Computed values

According to LAK, monazite-type lanthanum vanadate has a lattice constant a of 6.799 Å, a lattice constant b of 7.348 Å, a lattice constant c of 8.480 Å and a cell angle β of 125.86 degrees. As measured, LaVO4 (P21/c) has b = 7.281, c = 6.722 Å (monoclinic (monazite type), powder, P21/n setting, XRD reference data, on the paper's own axes).
At the GGA-PBEsol level, rock-salt sodium bromide shows a lattice constant a of 5.931 Å. In the lab, it shows a = 5.96 Å (cubic, single crystal).